RuLa2NaO6 in C2/m, #12 by BLYP (remark: not the ground state) → highest spin moment of any atom 1.839 μ_B [experiment: RuLa2NaO6 (monoclinic double perovskite, P21/c): ordered moment 1.87 μB (for Ru, 4 K, neutron powder diffraction)]
TiAu3NaS4 in P-43m, #215 by r²SCAN → effective mass of electrons 0.23 m0
SrYScTe4 in P2/m by GGA-PBEsol → ΔHf -1.4 eV/atom
lanthanum tantalate in C2/m, #12 by GGA-PBEsol (remark: without LO-TO splitting) → top zone-centre optical mode 802 cm⁻¹ [experiment: LaTaO4 (P21/c): highest zone-centre phonon 832 cm⁻¹ (polycrystal, 97.5% dense, infrared reflectivity fit)]
ThCa2S4 in Cmmm, #65, -1.5% uniaxial strain along [001] by r²SCAN (remark: without LO-TO splitting) → top zone-centre optical mode 288 cm⁻¹
Zr2SSeTe2 in P3m1, #156 by r²SCAN+rVV10 (remark: without LO-TO splitting) → top zone-centre optical mode 291 cm⁻¹
ordered GaSe0.5S0.5 in P2/m, #10 by r²SCAN+D3(BJ) → calculated energy gap 1.6 eV
Rb4HCl2Br in P2/m, #10, +1% uniaxial strain along [100], other dimensions held by PET-OMAD-S (machine-learned potential) (remark: without LO-TO splitting) → top zone-centre optical mode 451 cm⁻¹
Ga2Se2Te in I41md, #109, +4.5% biaxial strain in the (100) plane, other dimensions held by r²SCAN → calculated energy gap 1.7 eV
InYSiGeO7 in P1, #1 by GGA-PBEsol → effective mass of electrons 0.40 m0
ordered PbS0.4Se0.6 in I4/mmm, #139, +3% biaxial strain in the (001) plane by HSE → mean atomic volume 30 Å³ per atom
ordered CdBr0.75Cl1.25 in Pm, #6 by r²SCAN+D4 (remark: doubtful) → harmonic average of the effective mass of holes over crystal directions 1.274 m0
Al3In2CuY3 in P-62m, #189 by HSE → mean atomic volume 22 Å³ per atom
AgCuBa2O8 in P1, #1 by LAK (remark: doubtful: it includes the strain energy of another functional's geometry) → energy of mixing ΔE_mix (reference states: BaCuO4 and BaAgO4, both in space group P-1) 4.483 meV/atom
tricopper silicide in Pm-3m, #221, on the lattice of Ni3Si by GGA-PBEsol → electron-phonon mass enhancement parameter λ 0.194, electron mean free path (EMFP) at 300 K 22.85 nm
ordered Sn0.25Si0.375Ge0.375 in Pm, #6, -1% uniaxial strain along [001] by GFN1-xTB (tight binding) → mean atomic volume 25 Å³ per atom